Relaxed structures from a DFT study of interstitial Co in Sb2S3 (Pnma)

They can include metastable forms and reference structures, such as a clean host or a free molecule. Learned potentials proposed many of the starting structures, and made any amorphous part.

A periodic cell (CoS72Sb48, charge -5), relaxed in r2SCAN+rVV10:
121
Lattice="0 11.4668 -11.2231 0 -11.4668 -11.2231 -11.522 0 -11.2231" pbc="T T T"
S -11.512 -0.576 -29.828
Sb -10.8 2.283 -29.237
Sb -9.476 -1.149 -28.154
Sb -11.428 -4.555 -27.288
S -11.52 1.443 -26.937
S -7.651 1.491 -26.921
S -7.702 -2.275 -26.189
S -9.685 -5.21 -25.498
Sb -9.514 2.657 -25.506
S -9.581 6.228 -25.471
S -9.612 0.509 -24.249
S -5.758 0.517 -24.232
Sb -5.746 -3.148 -24.117
Sb -9.537 -3.086 -24.03
S -11.48 -8.165 -23.66
S -7.766 3.389 -23.538
S -7.718 -4.275 -22.774
S -7.685 7.206 -22.759
Sb -3.93 1.178 -22.519
Sb -11.482 -10.304 -22.398
Sb -7.779 1.14 -22.398
S -9.451 -1.391 -21.608
Sb -9.699 4.549 -21.633
Sb -9.579 -6.87 -21.516
Sb -5.878 4.623 -21.529
S -1.928 -1.486 -21.352
S -5.741 -1.427 -21.398
S -9.643 10.034 -21.377
S -9.599 -9.262 -20.878
S -9.675 2.226 -20.772
S -1.695 2.113 -20.716
S -5.831 2.296 -20.719
Sb -7.753 -2.568 -20.375
Sb -7.623 8.9 -20.34
Sb -11.518 8.84 -20.159
Sb -3.861 -2.572 -20.108
S -3.911 -6.335 -19.966
S -7.693 -6.405 -19.918
S -7.811 5.195 -19.91
S -4.229 5.401 -19.786
S -11.32 -6.27 -19.743
Co -1.198 3.479 -19.024
S -7.788 -0.568 -18.656
S -3.919 -0.517 -18.622
S -7.598 10.905 -18.625
Sb -3.547 3.115 -18.302
Sb -7.75 3.149 -18.174
Sb -7.716 -8.548 -17.976
S -1.959 -3.424 -17.894
S -5.816 -3.461 -17.815
S -9.601 8.027 -17.817
S -9.64 -3.495 -17.742
S -5.739 7.972 -17.73
S -1.964 -7.138 -17.179
S -5.691 -7.13 -17.086
S -9.745 4.31 -17.124
S -1.9 4.432 -17.119
S -9.463 -7.152 -17.007
Sb -5.91 -1.144 -16.956
Sb -9.773 -1.157 -16.928
Sb -1.963 -1.192 -16.874
S -6.125 4.429 -16.918
Sb -5.612 10.31 -16.907
Sb -3.942 -4.558 -16.067
Sb -3.784 6.888 -16.07
Sb -7.765 -4.55 -16.049
Sb -7.568 6.905 -16.04
S -7.604 1.444 -15.908
S -3.785 1.506 -15.925
S -3.885 -9.961 -15.789
S -3.837 -2.28 -15.083
S -0.047 -2.282 -15.083
S -11.495 -2.341 -14.98
S -7.697 -2.308 -15.002
S -3.885 9.116 -14.957
Sb -5.822 2.66 -14.697
Sb -1.955 2.671 -14.624
Sb -5.648 -8.829 -14.38
S -1.941 -5.217 -14.36
Sb -1.928 -8.921 -14.341
S -5.733 -5.183 -14.273
Sb -9.697 2.557 -14.347
S -1.92 6.23 -14.251
S -5.816 6.225 -14.245
S -9.497 0.403 -13.166
S -5.704 0.526 -13.161
Sb -1.935 -3.101 -13.068
S -1.951 0.567 -13.136
S -2.019 -10.998 -12.999
Sb -9.659 -3.152 -12.879
Sb -5.861 -3.066 -12.79
Sb -1.952 8.271 -12.785
S -7.654 3.391 -12.389
S -3.867 -8.048 -12.272
S -3.853 3.445 -12.255
S -0.038 3.417 -12.304
S -0.078 -4.333 -11.652
S -3.818 -4.299 -11.627
S -3.867 7.18 -11.524
S -0.004 7.188 -11.509
Sb -7.617 1.075 -11.446
Sb -3.904 1.146 -11.329
Sb -0.109 1.146 -11.313
Sb -5.864 4.489 -10.465
Sb -2.065 4.515 -10.499
S -5.917 -1.41 -10.37
S -1.897 -1.4 -10.348
Sb -1.976 -6.792 -9.827
S -5.778 2.19 -9.596
S -1.955 2.237 -9.557
Sb -0.487 -3.259 -9.388
Sb -3.43 -3.142 -9.39
S -0.051 5.143 -8.717
S -3.799 -0.615 -7.381
S -0.074 -0.624 -7.385
Sb -3.88 3.132 -7.065
Sb -0.071 3.139 -7.105
S -1.936 -3.478 -6.412
Sb -1.927 -1.042 -5.744
Sb -0.034 -4.568 -4.845
S -0.057 1.494 -4.518

A periodic cell (CoS36Sb24, charge +1, atomic moments summing to 1.9 μB), relaxed in r2SCAN+rVV10:
61
Lattice="0 0 -11.2231 0 -11.4668 0 -11.522 0 0" pbc="T T T"
Sb -9.587 -6.875 -10.47
Sb -5.791 -6.872 -10.467
Sb -1.924 -6.794 -10.258
S -9.581 -1.387 -10.13
S -5.784 -1.384 -10.135
S -1.923 -1.407 -10.092
S -9.627 -9.154 -9.523
S -5.748 -9.149 -9.517
S -1.927 -9.132 -9.504
Sb -11.506 -2.529 -8.876
Sb -7.679 -2.548 -8.944
Sb -3.852 -2.532 -8.889
S -11.517 -6.217 -8.654
S -7.685 -6.241 -8.714
S -3.848 -6.215 -8.647
S -7.661 -0.592 -7.298
S -3.849 -0.553 -7.315
S -11.495 -0.544 -7.312
Sb -11.492 -8.315 -7.183
Sb -7.667 -8.286 -7.186
Sb -3.842 -8.316 -7.19
S -1.895 -3.474 -6.592
S -9.586 -3.496 -6.528
S -5.723 -3.496 -6.525
S -9.588 -7.166 -5.948
S -5.744 -7.172 -5.948
S -1.901 -7.242 -5.916
Sb -9.578 -1.21 -5.571
Sb -5.745 -1.207 -5.569
Sb -1.906 -1.216 -5.6
Sb -11.422 -4.563 -4.858
Sb -3.869 -4.558 -4.865
Sb -7.639 -4.594 -4.766
S -11.505 -10.043 -4.602
S -7.704 -10.008 -4.572
S -3.908 -10.04 -4.603
S -7.663 -2.316 -3.806
S -3.796 -2.336 -3.806
S 0.001 -2.331 -3.812
Sb -1.942 -9.006 -3.478
Sb -9.606 -8.901 -3.285
Sb -5.797 -8.902 -3.277
S -9.569 -5.203 -3.039
S -5.723 -5.204 -3.04
S -1.886 -5.198 -2.983
S -1.927 -10.962 -1.823
S -9.606 -10.933 -1.782
S -5.781 -10.941 -1.784
Co -1.929 -7.09 -1.801
Sb -9.574 -3.156 -1.55
Sb -5.718 -3.157 -1.545
Sb -1.881 -3.136 -1.497
S -11.501 -8.011 -1.073
S -3.888 -8.008 -1.076
S -7.687 -7.986 -1.019
S -7.643 -4.253 -0.266
S -11.47 -4.234 -0.231
S -3.812 -4.237 -0.235
Sb -3.847 -10.3 -0.083
Sb -0.036 -10.298 -0.067
Sb -7.706 -10.261 -0.008

A periodic cell (CoS36Sb24, charge +3), relaxed in HSE06 with forces of up to 0.14 eV/Å left:
61
Lattice="0 0 -11.2231 0 -11.4668 0 -11.522 0 0" pbc="T T T"
Sb -11.476 -10.355 -11.215
Sb -9.582 -7.023 -10.545
Sb -5.68 -7.136 -10.369
Sb -1.966 -7.114 -10.355
S -9.637 -1.437 -10.129
S -5.454 -1.181 -10.147
S -2.217 -1.208 -10.141
Co -3.836 -11.011 -9.624
S -9.605 -9.315 -9.578
S -5.608 -9.447 -9.374
S -2.052 -9.437 -9.377
Sb -3.86 -2.588 -8.877
S -7.628 -6.467 -8.788
S -0.036 -6.452 -8.777
Sb -0.02 -2.368 -8.78
S -3.829 -6.313 -8.652
Sb -7.757 -2.387 -8.738
S -3.848 -0.502 -7.46
S -7.654 -0.384 -7.339
S -0.057 -0.389 -7.334
Sb -11.477 -8.338 -7.112
Sb -7.687 -8.341 -7.107
Sb -3.816 -8.302 -7.139
S -9.603 -3.24 -6.928
S -5.772 -3.367 -6.614
S -1.921 -3.365 -6.609
S -9.577 -7.164 -5.962
S -5.794 -7.217 -5.895
S -1.835 -7.22 -5.89
Sb -9.613 -1.089 -5.669
Sb -5.826 -1.151 -5.564
Sb -1.876 -1.15 -5.562
Sb -3.848 -4.47 -4.964
Sb -7.663 -4.544 -4.798
Sb -0.028 -4.542 -4.8
S -3.865 -9.942 -4.624
S -11.49 -10.029 -4.544
S -7.74 -10.033 -4.549
S -11.489 -2.233 -3.963
S -7.721 -2.234 -3.961
S -3.853 -2.29 -3.887
Sb -5.801 -8.846 -3.449
Sb -1.913 -8.849 -3.443
Sb -9.615 -8.953 -3.238
S -5.801 -5.175 -3.182
S -1.881 -5.174 -3.181
S -9.606 -5.128 -3.11
S -5.79 -11.01 -1.997
S -1.907 -11.013 -2.003
S -9.605 -10.985 -1.752
Sb -5.746 -3.232 -1.587
Sb -1.92 -3.234 -1.587
Sb -9.593 -3.206 -1.465
S -3.84 -8.033 -1.202
S -7.632 -8.129 -0.951
S -0.044 -8.128 -0.966
Sb -3.846 -10.353 -0.735
S -3.83 -4.348 -0.387
S -7.645 -4.284 -0.291
S -0.017 -4.274 -0.277
Sb -7.749 -10.374 -0.007

A periodic cell (CoS36Sb24, charge +2, net moment 3 μB), relaxed in HSE06:
61
Lattice="0 0 -11.2231 0 -11.4668 0 -11.522 0 0" pbc="T T T"
Sb -7.717 -10.249 -11.189
Sb -0.011 -10.241 -11.18
Sb -9.612 -6.938 -10.511
Sb -5.809 -6.892 -10.306
Sb -1.883 -6.897 -10.296
S -5.756 -1.466 -10.178
S -1.94 -1.481 -10.175
S -9.613 -1.426 -10.232
S -9.612 -9.162 -9.486
S -1.917 -9.167 -9.428
S -5.779 -9.15 -9.415
Sb -11.519 -2.558 -9.037
Sb -7.691 -2.546 -9.041
Sb -3.85 -2.52 -8.827
S -11.5 -6.258 -8.665
S -7.719 -6.251 -8.666
S -3.837 -6.252 -8.625
S -11.462 -0.624 -7.382
S -7.719 -0.622 -7.389
S -3.838 -0.541 -7.357
Sb -7.673 -8.254 -7.165
Sb -3.832 -8.299 -7.175
Sb -11.509 -8.256 -7.148
S -1.909 -3.431 -6.658
S -9.581 -3.521 -6.552
S -5.751 -3.433 -6.646
S -9.594 -7.176 -5.88
S -5.744 -7.241 -5.89
S -1.909 -7.238 -5.879
Sb -9.585 -1.162 -5.715
Sb -5.737 -1.189 -5.616
Sb -1.895 -1.198 -5.612
Sb -3.823 -4.476 -5.104
Sb -7.771 -4.57 -4.951
Sb -11.403 -4.575 -4.946
S -3.872 -10.092 -4.576
S -7.723 -10.058 -4.522
S -0.016 -10.063 -4.515
S -3.83 -2.299 -3.973
S -7.61 -2.381 -3.871
S -0.042 -2.37 -3.894
Sb -5.794 -9.002 -3.342
Sb -1.946 -9.003 -3.35
Sb -9.627 -8.958 -3.225
S -9.591 -5.172 -3.159
S -5.671 -5.2 -3.107
S -1.953 -5.186 -3.108
Co -3.811 -5.976 -1.991
S -9.61 -10.923 -1.696
S -5.761 -10.942 -1.736
S -1.955 -10.938 -1.733
Sb -5.788 -3.16 -1.657
Sb -1.836 -3.157 -1.634
Sb -9.572 -3.142 -1.646
S -7.682 -8.013 -0.96
S -0.013 -8.015 -0.967
S -3.862 -7.993 -0.895
S -3.799 -4.303 -0.375
S -11.469 -4.227 -0.364
S -7.675 -4.231 -0.381
Sb -3.859 -10.345 -0.089

A periodic cell (CoS36Sb24, charge +1, net moment 2 μB), relaxed in HSE06:
61
Lattice="0 0 -11.2231 0 -11.4668 0 -11.522 0 0" pbc="T T T"
Sb -1.937 -6.962 -10.499
Sb -9.612 -6.939 -10.525
Sb -5.788 -6.94 -10.531
S -1.938 -1.537 -10.17
S -9.618 -1.451 -10.133
S -5.775 -1.451 -10.138
S -9.638 -9.206 -9.573
S -5.773 -9.2 -9.568
S -1.94 -9.194 -9.51
Sb -3.866 -2.574 -8.913
Sb 0 -2.574 -8.905
Sb -7.696 -2.54 -8.905
S -7.7 -6.321 -8.808
S -3.871 -6.28 -8.8
S 0 -6.283 -8.797
S -7.681 -0.555 -7.358
S -3.851 -0.523 -7.435
S -0.003 -0.521 -7.439
Sb -11.519 -8.23 -7.224
Sb -7.682 -8.238 -7.169
Sb -3.844 -8.229 -7.232
S -9.609 -3.406 -6.571
S -5.739 -3.408 -6.561
S -1.914 -3.402 -6.603
S -9.588 -7.133 -5.977
S -5.772 -7.133 -5.98
S -1.919 -7.145 -6.011
Sb -1.921 -1.085 -5.874
Sb -9.575 -1.156 -5.62
Sb -5.779 -1.152 -5.616
Sb -7.657 -4.518 -4.881
Sb -11.511 -4.541 -4.803
Sb -3.8 -4.534 -4.813
S -7.719 -9.983 -4.597
S -3.889 -9.959 -4.623
S -0.031 -9.966 -4.617
S -7.681 -2.263 -3.883
S -11.462 -2.287 -3.833
S -3.883 -2.284 -3.835
Sb -1.96 -8.899 -3.365
Sb -9.644 -8.932 -3.319
Sb -5.793 -8.931 -3.318
S -9.582 -5.165 -3.12
S -5.754 -5.158 -3.127
S -1.905 -5.2 -3.084
Co -1.911 -1.329 -3.062
S -9.628 -10.941 -1.812
S -5.786 -10.941 -1.813
S -1.955 -10.888 -1.85
Sb -9.573 -3.184 -1.602
Sb -5.752 -3.182 -1.601
Sb -1.902 -3.322 -1.419
S -7.702 -8.064 -1.054
S -3.85 -8.073 -1.043
S -0.037 -8.074 -1.048
S -11.467 -4.31 -0.282
S -7.659 -4.265 -0.334
S -3.853 -4.317 -0.289
Sb -7.717 -10.317 -0.11
Sb -11.487 -10.275 -0.002
Sb -3.946 -10.28 -0.006

A periodic cell (CoS36Sb24, net moment 3 μB), relaxed in HSE06 with forces of up to 0.15 eV/Å left:
61
Lattice="0 0 -11.2231 0 -11.4668 0 -11.522 0 0" pbc="T T T"
Sb -7.671 -10.406 -11.104
Sb -1.902 -6.981 -10.512
Sb -9.557 -7.005 -10.422
Sb -5.701 -6.954 -10.346
S -5.743 -1.519 -10.074
S -1.9 -1.515 -10.101
S -9.585 -1.55 -10.048
S -9.583 -9.257 -9.447
S -5.769 -9.206 -9.404
S -1.892 -9.121 -9.316
Sb -7.649 -2.605 -8.785
Sb -3.809 -2.574 -8.832
Sb -0.003 -2.59 -8.798
S -11.452 -6.292 -8.741
S -3.891 -6.277 -8.694
S -7.675 -6.357 -8.64
Sb -0.112 -8.319 -7.351
S -11.512 -0.589 -7.313
S -7.655 -0.592 -7.306
S -3.793 -0.59 -7.328
Sb -3.841 -8.29 -7.21
Sb -7.587 -8.341 -7.084
S -5.709 -3.463 -6.544
S -1.888 -3.473 -6.521
S -9.569 -3.425 -6.533
S -1.94 -7.215 -5.983
S -9.588 -7.112 -6.02
S -5.724 -7.212 -5.863
Sb -9.579 -1.195 -5.552
Sb -5.744 -1.209 -5.565
Sb -1.907 -1.215 -5.581
Sb -3.788 -4.564 -4.779
Sb -11.484 -4.547 -4.751
Sb -7.598 -4.535 -4.808
S -3.853 -10.173 -4.615
S -7.511 -10.063 -4.525
S -0.111 -9.986 -4.535
Sb -10.544 -7.791 -3.794
S -11.486 -2.29 -3.799
S -7.638 -2.284 -3.846
S -3.806 -2.325 -3.816
Sb -5.664 -9.032 -3.363
Sb -2.021 -9.044 -3.365
S -5.73 -5.199 -3.062
S -9.503 -5.111 -3.055
S -1.877 -5.2 -3.048
Co -8.799 -9.328 -2.774
S -5.691 -10.99 -1.678
S -1.944 -10.976 -1.724
S -9.592 -11.1 -1.58
Sb -5.713 -3.234 -1.51
Sb -1.87 -3.215 -1.524
Sb -9.541 -3.17 -1.411
S -7.711 -8.224 -0.998
S -0.033 -8.097 -0.893
S -3.804 -8.074 -0.834
S -11.464 -4.322 -0.277
S -3.793 -4.315 -0.286
S -7.624 -4.319 -0.248
Sb -11.461 -10.384 -0.011
Sb -3.85 -10.375 -0.013

A periodic cell (CoS36Sb24, charge -1, net moment 2 μB), relaxed in HSE06:
61
Lattice="0 0 -11.2231 0 -11.4668 0 -11.522 0 0" pbc="T T T"
Sb -7.747 -10.387 -11.091
Sb -9.558 -7.029 -10.461
Sb -1.921 -6.971 -10.455
Sb -5.739 -6.964 -10.372
S -5.746 -1.524 -10.063
S -1.903 -1.525 -10.088
S -9.583 -1.553 -10.039
S -9.61 -9.243 -9.41
S -5.756 -9.212 -9.432
S -1.919 -9.111 -9.27
Sb -7.653 -2.628 -8.788
Sb -3.812 -2.582 -8.819
Sb -0.004 -2.601 -8.794
S -11.484 -6.279 -8.705
S -7.667 -6.342 -8.673
S -3.909 -6.275 -8.686
Sb -0.12 -8.307 -7.341
S -11.513 -0.603 -7.309
S -7.659 -0.614 -7.307
S -3.792 -0.588 -7.324
Sb -3.871 -8.275 -7.176
Sb -7.589 -8.324 -7.08
S -5.709 -3.471 -6.537
S -1.895 -3.474 -6.518
S -9.567 -3.448 -6.528
S -9.567 -7.135 -5.995
S -5.75 -7.154 -5.856
S -1.96 -7.221 -5.94
Sb -5.753 -1.189 -5.57
Sb -1.911 -1.217 -5.566
Sb -9.592 -1.221 -5.544
Sb -3.78 -4.558 -4.797
Sb -7.594 -4.533 -4.811
S -7.429 -10.125 -4.708
Sb -11.463 -4.633 -4.698
S -3.857 -10.135 -4.608
S -0.094 -10.001 -4.537
S -11.484 -2.33 -3.795
S -7.639 -2.28 -3.843
S -3.799 -2.325 -3.813
Sb -10.398 -7.91 -3.719
Sb -5.752 -9.011 -3.35
Sb -2 -9.007 -3.413
S -5.728 -5.184 -3.058
S -1.874 -5.208 -3.029
S -9.503 -5.111 -3.029
Co -8.533 -9.405 -2.895
S -5.738 -10.966 -1.679
S -1.946 -10.957 -1.749
S -9.597 -11.026 -1.601
Sb -5.71 -3.222 -1.509
Sb -1.867 -3.204 -1.524
Sb -9.545 -3.134 -1.425
S -7.763 -8.195 -0.945
S -3.793 -8.066 -0.857
S -0.049 -8.081 -0.877
S -11.459 -4.298 -0.279
S -7.63 -4.302 -0.261
S -3.792 -4.309 -0.29
Sb -11.483 -10.389 -0.075
Sb -3.878 -10.349 -0.025

A periodic cell (CoS36Sb24, charge -2, net moment 1 μB), relaxed in HSE06:
61
Lattice="0 0 -11.2231 0 -11.4668 0 -11.522 0 0" pbc="T T T"
Sb -7.74 -10.738 -11.098
Sb -9.472 -6.909 -10.634
Sb -5.898 -6.914 -10.647
Sb -1.92 -6.853 -10.424
S -6.016 -1.121 -10.423
S -1.925 -1.381 -10.308
S -9.394 -1.109 -10.338
S -1.92 -9.125 -9.524
S -9.685 -9.031 -9.447
S -5.675 -9.033 -9.442
Sb -3.614 -2.898 -9.301
Sb -0.24 -2.885 -9.265
Sb -7.674 -2.394 -9.176
S -7.679 -6.212 -8.796
S -3.658 -6.141 -8.611
S -0.162 -6.14 -8.614
Co -1.923 -4.519 -8.356
S -3.774 -0.726 -7.38
S -0.093 -0.738 -7.369
Sb -7.658 -8.217 -7.311
S -7.659 -0.574 -7.334
Sb -3.799 -8.203 -7.191
Sb 0 -8.204 -7.193
S -9.586 -3.539 -6.531
S -5.737 -3.545 -6.511
S -1.925 -3.597 -6.29
S -9.567 -7.175 -5.976
S -5.75 -7.163 -5.985
S -1.895 -7.219 -5.797
Sb -9.684 -1.255 -5.721
Sb -5.702 -1.236 -5.736
Sb -1.942 -1.159 -5.734
Sb -11.465 -4.62 -4.773
Sb -7.654 -4.565 -4.842
Sb -3.845 -4.623 -4.777
S -7.693 -10.023 -4.584
S -11.519 -10.009 -4.508
S -3.873 -9.991 -4.521
S -11.467 -2.376 -3.787
S -3.874 -2.4 -3.752
S -7.675 -2.346 -3.827
Sb -9.587 -8.969 -3.299
Sb -5.8 -8.943 -3.311
Sb -1.936 -8.912 -3.285
S -9.552 -5.223 -3.006
S -5.8 -5.225 -2.999
S -1.885 -5.234 -3.028
S -9.587 -10.935 -1.772
S -5.783 -10.896 -1.777
S -1.93 -10.892 -1.736
Sb -9.546 -3.148 -1.675
Sb -5.787 -3.131 -1.709
Sb -1.895 -3.132 -1.726
S -3.883 -7.996 -1.051
S -11.485 -8.007 -1.046
S -7.679 -7.804 -0.959
S -3.801 -4.225 -0.388
S -0.005 -4.232 -0.361
S -7.675 -4.168 -0.262
Sb -3.902 -10.216 -0.036
Sb -0.028 -10.217 -0.019

A periodic cell (CoS36Sb24, charge -3), relaxed in HSE06:
61
Lattice="0 0 -11.2231 0 -11.4668 0 -11.522 0 0" pbc="T T T"
Sb -7.736 -10.833 -11.222
Sb -3.807 -10.12 -11.079
Sb -0.136 -10.11 -11.023
Sb -9.498 -6.924 -10.672
Sb -5.857 -6.926 -10.688
S -9.395 -1.205 -10.372
S -6.019 -1.201 -10.443
S -1.929 -1.442 -10.333
Sb -1.906 -6.074 -10.205
S -1.935 -9.159 -9.523
S -9.734 -8.978 -9.382
S -5.624 -8.983 -9.397
Sb -3.61 -2.904 -9.245
Sb -0.257 -2.915 -9.233
Sb -7.682 -2.472 -9.208
S -7.674 -6.211 -8.812
S -3.706 -6.005 -8.451
S -0.123 -6.015 -8.45
Co -1.933 -4.437 -8.344
S -3.776 -0.757 -7.414
S -0.087 -0.759 -7.403
S -7.667 -0.627 -7.384
Sb -7.662 -8.196 -7.315
Sb -0.013 -8.174 -7.163
Sb -3.785 -8.155 -7.14
S -9.598 -3.546 -6.566
S -5.734 -3.558 -6.546
S -1.933 -3.6 -6.343
S -9.563 -7.196 -5.951
S -5.758 -7.166 -5.954
Sb -5.732 -1.248 -5.755
Sb -1.937 -1.153 -5.766
S -1.893 -7.21 -5.73
Sb -9.671 -1.262 -5.734
Sb -7.674 -4.603 -4.881
Sb -11.485 -4.631 -4.826
Sb -3.868 -4.638 -4.824
S -7.67 -10.089 -4.681
S -3.84 -10.02 -4.497
S -0.007 -10.046 -4.48
S -7.68 -2.367 -3.888
S -11.476 -2.38 -3.842
S -3.868 -2.405 -3.806
Sb -5.807 -9.064 -3.268
Sb -9.547 -9.116 -3.246
Sb -1.921 -8.96 -3.176
S -9.55 -5.225 -3.068
S -5.809 -5.223 -3.053
S -1.892 -5.218 -3.074
S -9.501 -11.113 -1.826
S -5.81 -11.012 -1.781
Sb -5.797 -3.116 -1.751
Sb -1.905 -3.112 -1.784
Sb -9.537 -3.138 -1.727
S -1.929 -10.897 -1.637
S -11.389 -8.062 -1.087
S -3.953 -8.028 -1.092
S -7.678 -7.812 -0.943
S -3.833 -4.198 -0.46
S -11.506 -4.223 -0.442
S -7.677 -4.193 -0.337

A periodic cell (CoS36Sb24, charge -4, net moment 1 μB), relaxed in HSE06:
61
Lattice="0 0 -11.2231 0 -11.4668 0 -11.522 0 0" pbc="T T T"
Sb -0.111 -10.149 -11.068
Sb -3.734 -10.151 -11.045
Sb -9.489 -6.969 -10.6
Sb -5.837 -6.984 -10.645
S -9.362 -1.257 -10.459
S -1.938 -1.467 -10.401
S -6.009 -1.256 -10.443
Sb -1.9 -5.898 -10.283
S -1.919 -9.215 -9.552
S -9.732 -9.046 -9.367
S -5.604 -9.04 -9.357
Sb -3.609 -2.861 -9.182
Sb -0.242 -2.82 -9.148
Sb -7.691 -2.432 -9.111
S -7.673 -6.284 -8.774
S -3.708 -5.991 -8.446
S -0.082 -6.007 -8.437
Co -1.906 -4.413 -8.295
S -3.712 -0.752 -7.468
S -0.163 -0.756 -7.466
S -7.686 -0.534 -7.447
Sb -7.65 -8.273 -7.261
Sb -3.76 -8.128 -7.173
Sb -0.018 -8.136 -7.165
S -9.692 -3.511 -6.669
S -5.678 -3.515 -6.661
S -1.935 -3.598 -6.284
S -9.55 -7.232 -5.928
S -5.753 -7.211 -5.944
Sb -5.736 -1.253 -5.762
Sb -1.945 -1.144 -5.762
S -1.887 -7.19 -5.721
Sb -9.639 -1.262 -5.746
Sb -7.683 -4.583 -4.982
Sb -11.486 -4.575 -4.791
Sb -3.897 -4.575 -4.78
S -7.7 -10.092 -4.692
S -3.849 -10.031 -4.485
S -0.023 -10.025 -4.479
S -7.694 -2.256 -4.187
S -11.401 -2.331 -3.833
S -3.969 -2.334 -3.828
Sb -9.573 -9.082 -3.255
Sb -5.822 -9.095 -3.26
Sb -1.936 -8.941 -3.181
S -9.431 -5.17 -3.114
S -5.938 -5.151 -3.097
S -1.914 -5.197 -3.087
S -9.521 -11.083 -1.837
S -5.85 -11.081 -1.825
S -1.922 -10.899 -1.657
Sb -1.905 -3.147 -1.655
Sb -9.322 -3.143 -1.633
Sb -6.068 -3.112 -1.624
S -11.389 -8.081 -1.101
S -3.973 -8.077 -1.093
S -7.668 -7.863 -0.899
S -11.517 -4.26 -0.447
S -3.782 -4.278 -0.421
S -7.69 -4.361 -0.15
Sb -7.701 -10.853 -0.038

A periodic cell (CoS36Sb24, charge -5), relaxed in HSE06:
61
Lattice="0 0 -11.2231 0 -11.4668 0 -11.522 0 0" pbc="T T T"
Sb -7.699 -10.828 -11.202
Sb -3.728 -10.171 -11.012
Sb -0.116 -10.16 -11.041
Sb -5.815 -6.988 -10.597
Sb -9.48 -6.955 -10.533
S -1.936 -1.527 -10.461
Sb -1.903 -5.839 -10.379
S -9.351 -1.248 -10.446
S -6.024 -1.243 -10.442
S -1.917 -9.245 -9.52
S -9.736 -9.052 -9.336
S -5.595 -9.057 -9.328
Sb -3.598 -2.921 -9.209
Sb -0.256 -2.899 -9.182
Sb -7.687 -2.412 -9.08
S -7.668 -6.312 -8.721
S -3.756 -5.959 -8.367
S -0.049 -5.975 -8.373
Co -1.918 -4.468 -8.325
S -3.695 -0.78 -7.55
S -0.193 -0.78 -7.541
S -7.683 -0.483 -7.477
Sb -7.65 -8.308 -7.196
Sb -3.759 -8.082 -7.152
Sb -0.016 -8.097 -7.156
S -9.725 -3.479 -6.751
S -5.642 -3.485 -6.73
S -1.934 -3.624 -6.326
S -9.533 -7.262 -5.871
S -5.778 -7.241 -5.878
Sb -9.691 -1.241 -5.81
Sb -5.725 -1.229 -5.816
Sb -1.956 -1.16 -5.807
S -1.882 -7.19 -5.687
Sb -7.688 -4.572 -5.016
Sb -11.475 -4.54 -4.82
Sb -3.906 -4.536 -4.825
S -7.696 -10.11 -4.658
S -3.845 -10.037 -4.45
S -0.021 -10.033 -4.441
S -7.697 -2.207 -4.332
S -11.414 -2.282 -3.912
S -3.957 -2.292 -3.9
Sb -9.573 -9.082 -3.221
Sb -5.82 -9.096 -3.235
S -1.904 -5.204 -3.162
Sb -1.931 -8.942 -3.147
S -9.381 -5.084 -3.144
S -5.997 -5.073 -3.138
S -9.5 -11.08 -1.801
S -5.859 -11.072 -1.785
S -1.922 -10.905 -1.633
Sb -1.902 -3.211 -1.639
Sb -9.132 -3.058 -1.608
Sb -6.238 -3.038 -1.614
S -11.38 -8.097 -1.08
S -3.977 -8.095 -1.062
S -7.664 -7.845 -0.853
S -3.712 -4.415 -0.45
S -0.094 -4.406 -0.439
S -7.681 -4.392 -0.057

A periodic cell (CoS36Sb24, charge +4, net moment 1 μB), relaxed in HSE06:
61
Lattice="0 0 -11.2231 0 -11.4668 0 -11.522 0 0" pbc="T T T"
Sb -11.451 -10.347 -11.197
Sb -9.58 -7.02 -10.575
Sb -5.667 -7.164 -10.323
Sb -1.959 -7.151 -10.313
S -5.461 -1.186 -10.16
S -2.211 -1.219 -10.151
S -9.644 -1.427 -10.132
Co -3.834 -11.021 -9.624
S -9.591 -9.31 -9.587
S -5.586 -9.454 -9.315
S -2.062 -9.448 -9.32
Sb -3.865 -2.594 -8.895
S -7.596 -6.462 -8.783
S -0.054 -6.463 -8.771
Sb -0.03 -2.378 -8.787
Sb -7.759 -2.388 -8.744
S -3.831 -6.332 -8.642
S -3.853 -0.49 -7.492
S -7.654 -0.383 -7.35
S -0.065 -0.387 -7.348
Sb -11.487 -8.362 -7.094
Sb -7.68 -8.355 -7.098
Sb -3.817 -8.338 -7.087
S -9.604 -3.241 -6.955
S -5.777 -3.371 -6.619
S -1.935 -3.374 -6.614
S -9.578 -7.163 -5.985
S -5.794 -7.213 -5.897
S -1.831 -7.213 -5.893
Sb -9.625 -1.083 -5.705
Sb -5.843 -1.162 -5.57
Sb -1.872 -1.161 -5.575
Sb -3.861 -4.454 -4.979
Sb -7.673 -4.538 -4.797
Sb -0.033 -4.536 -4.803
S -3.859 -9.936 -4.619
S -11.467 -10.033 -4.529
S -7.742 -10.033 -4.537
S -11.496 -2.223 -3.978
S -7.727 -2.223 -3.97
S -3.861 -2.288 -3.884
Sb -5.797 -8.83 -3.449
Sb -1.9 -8.838 -3.441
Sb -9.6 -8.923 -3.254
S -5.817 -5.174 -3.191
S -1.881 -5.174 -3.195
S -9.613 -5.126 -3.116
S -5.782 -11.001 -2.001
S -1.9 -11.007 -2.013
S -9.592 -10.948 -1.727
Sb -5.755 -3.235 -1.597
Sb -1.932 -3.243 -1.595
Sb -9.604 -3.211 -1.462
S -3.826 -8.023 -1.203
S -7.619 -8.099 -0.943
S -0.051 -8.109 -0.943
Sb -3.835 -10.346 -0.742
S -3.843 -4.37 -0.402
S -7.653 -4.288 -0.3
S -0.031 -4.283 -0.282
Sb -7.733 -10.35 0.001
